crystal & symmetry & case & theory & remark & result & experimental value \\
\hline
CuSiAsSe & No. 160 & - & hybrid DFT (HSE06) & doubtful & calculated smallest direct gap 0.244 eV & - \\
In3Al2GaSb6 & P31m & -0.75% biaxial strain in the (0001) plane & PBE0-1/3 & - & calculated smallest direct gap 1.998 eV; energy relative to the unstrained cell 1.329 meV/atom; mean in-plane stress, positive in tension -0.907 GPa & - \\
InBNP & P3m1 & at 2.5 GPa & hybrid DFT (HSE06) & - & calculated smallest direct gap 0.768 eV & - \\
ordered Cd$_{0.75}$Zn$_{0.25}$Se$_{0.75}$Te$_{0.25}$ & No. 6 & -2.4% biaxial strain in (010), no Poisson relaxation & hybrid DFT (HSE06) & - & calculated smallest direct gap 1.756 eV; energy relative to the unstrained cell 12.26 meV/atom; mean in-plane stress, positive in tension -2.961 GPa & - \\
gamma-Si3N4 & Fd-3m & +1.6% uniaxial strain along [001] & hybrid DFT (HSE06) & - & calculated smallest direct gap 4.624 eV & unstrained Si3N4 (cubic spinel, Fd-3m): band gap = 4.8 eV (powder, soft X-ray absorption and emission spectroscopy) \\
TiBaF$_{6}$ & No. 166 & +2.4% uniaxial deformation along [11$\bar{2}$0], cell otherwise fixed & evGW@r2SCAN & - & calculated smallest direct gap 11.01 eV & - \\
Cd4Hg2STe5 & P3m1 & +1% biaxial strain in the (0001) plane & M08-HX & - & calculated smallest direct gap 2.535 eV & - \\
Sr2AlO3H & I4mm & at 3 GPa & v2-sregTM & - & calculated smallest direct gap 4.412 eV & - \\
Cs$_{3}$SO$_{4}$Cl & No. 215 & - & MN15-L & - & calculated smallest direct gap 2.798 eV & - \\
BiMgSrH & No. 129 & - & DFT-LDA & - & calculated smallest direct gap 0.973 eV & - \\
CdBeSeTe & No. 25 & +1.5% [001] uniaxial strain & GLLB-SC & - & calculated smallest direct gap 1.785 eV & - \\
GeSb$_{2}$Se$_{4}$ & No. 166 & -2.25% uniaxial deformation along [0001], cell otherwise fixed & hybrid DFT (HSE06) & - & calculated smallest direct gap 0.241 eV & - \\